Computed values

| Crystal | Space group | System | Functional | Remark | Highest optical phonon frequency at Γ [1/cm] | experimental value |
|---|---|---|---|---|---|---|
| zinc-blende AlP | - | - | PBE+D3(BJ) | without LO-TO splitting | 445 | zone-centre TO phonon 440 cm⁻¹ (zincblende) |
| SnGe3O7 | C2 | - | MACE-MPA-0+D3(BJ) (machine-learned potential) | without LO-TO splitting | 787 | - |
| Pb2ZrSnO6 | P4mm | - | MACE-MPA-0 (machine-learned potential) | without LO-TO splitting | 683 | - |
| Zr3Si3N8 | R-3m | - | SevenNet-0 (machine-learned potential) | without LO-TO splitting | 875 | - |
| Ce2BaSnO6 | R3 | - | MACE-MPA-0+D3(BJ) (machine-learned potential) | without LO-TO splitting | 662 | - |
| tetragonal BaTiO3 | P4mm | biaxially strained by +3% in the (110) plane, cell otherwise fixed | MACE-MPA-0+D3(BJ) (machine-learned potential) | without LO-TO splitting | 575 | unstrained BaTiO3 (P4mm): highest zone-centre phonon 515 cm⁻¹ (single crystal, Raman) |
| TiRuO4 | P21/c | - | MACE-MPA-0 (machine-learned potential) | without LO-TO splitting | 609 | - |
| HfO2 | P42/nmc | under uniaxial strain of +3% in the [100] direction | DFT (PBE) | without LO-TO splitting | 643 | unstrained HfO2 (P21/c): highest zone-centre phonon 773 cm⁻¹ (Raman scattering) |
| PbZnTe2 | P-4m2 | - | MACE-MPA-0 (machine-learned potential) | without LO-TO splitting | 141 | - |
| cubic CsPbCl3 | Pm-3m | - | CHGNet 0.3.0 (machine-learned potential) | without LO-TO splitting | 85 | - |
| WMoS2Se2 | Pm | - | GFN1-xTB (tight binding) | without LO-TO splitting | 426 | - |
| ordered Sn0.5Ge0.5O2 | Cmmm | (001) in-plane biaxial strain of -2% | PBEsol+D3(BJ) | without LO-TO splitting | 816 | - |
| CuPt-ordered Ga0.5Al0.5As | - | ε = +3% along [1-100], all other strain components zero | GFN1-xTB (tight binding) | without LO-TO splitting | 311 | - |
| Ca2OsH6 | Fm-3m | - | MACE-MPA-0 (machine-learned potential) | without LO-TO splitting | 1913 | - |
| Sr2BiTaO6 | I4/m | - | MACE-MPA-0 (machine-learned potential) | without LO-TO splitting | 731 | - |
| Ga5AlN6 | R3 | - | GFN1-xTB (tight binding) | without LO-TO splitting | 500 | - |